First-principles data

Al$_{2}$LaO$_{6}$Y [R32] (+3.6% shear strain between [1-100] and [0001]) was studied in HSE06@PBE, where its calculated minimum direct energy gap equals 5.905 eV. Within GGA-PBE, AgC$_{2}$ZnZr [I$\bar{4}$m2] (at 1.5 GPa) (remark: without LO-TO splitting) is found to have a highest-frequency Γ mode without LO–TO splitting of 621 1/cm. Experimentally, In (I4/mmm) has a volume of 25.49 Å³/atom (diffraction). Within TPSS, fcc In is found to have an average volume per atom of 26.0 Å^3/atom. Within MACE-MPA-0 (machine-learned potential), B20 RuSi is found to have an arithmetic mean of the Voigt and Reuss shear moduli of 115.6 GPa, an E$_{VRH}$ of 289.6 GPa, an elastic stiffness coefficient c$_{11}$ of 300.4 GPa, an elastic stiffness coefficient c$_{12}$ of 142.5 GPa and an elastic stiffness coefficient c$_{44}$ of 149.3 GPa. Pb$_{3}$Sn [P3m1] was studied in DFT-LDA, where its mean Fermi speed equals 4.354 10⁵ m/s. Within GGA-PBE, CsCl-type AlIr (on the lattice of AlCu) (remark: without LO-TO splitting) is found to have a highest-frequency Γ mode without LO–TO splitting of 297 1/cm. Within GGA-PBEsol, O$_{4}$TiV [I$\bar{4}$m2] is found to have an average volume per atom of 10.9 Å^3/atom. Within mBJ, AgHV2O6 [R3] is found to have a calculated minimum direct energy gap of 1.250 eV. FePt2Ni [P3m1] was studied in GGA-PBEsol, where its electronic density of states near the Fermi level (within about 0.2 eV) equals 0.956 states/eV per atom, its mean Fermi speed equals 3.597 10⁵ m/s, its spin polarization P close to the Fermi level equals -38.83 % and its maximum local spin moment equals 2.773 μ_B. Measurements on InTe (I4/mcm) find a formation enthalpy of -17.2 kcal/mol (298 K). InTe [R3m] was studied in PBE+D3(BJ), where its formation energy equals -0.27 eV/atom. c-Na$_{3}$PSe$_{4}$ was studied in GGA-PBEsol, where its calculated minimum direct energy gap equals 1.074 eV. MoReS$_{4}$ [P$\bar{6}$m2] was studied in PBE+D3(BJ), where its formation energy equals -0.69 eV/atom. Within GGA-PBE, MnPt6Ni5 [P4/mmm] (-1% biaxial strain in the (001) plane) is found to have an average volume per atom of 13.5 Å^3/atom. Measurements on Mn3Si (Fm-3m) find a formation enthalpy of -137 kJ/mol (298 K). Mn3Si [Fm-3m] was studied in r²SCAN (remark: doubtful: it includes the strain energy of another functional's geometry), where its formation energy equals -0.12 eV/atom. AlAsGa$_{2}$Sb$_{4}$ [P$\bar{4}$m2] was studied in DFT-LDA, where its average volume per atom equals 29.4 Å^3/atom. GeN$_{2}$OSi [Cm] (-1.5% biaxial strain in the (001) plane) was studied in GGA-PBEsol, where its length of lattice vector a equals 5.552 angstrom, its cell parameter along the b axis equals 8.975 angstrom, its length of lattice vector c equals 5.010 angstrom, its ρ$_{calc}$ equals 3.851 g/cm3, its average nearest-neighbor distance equals 1.706 angstrom and its distance from germanium to the closest atom in its first coordination shell equals 1.759 angstrom.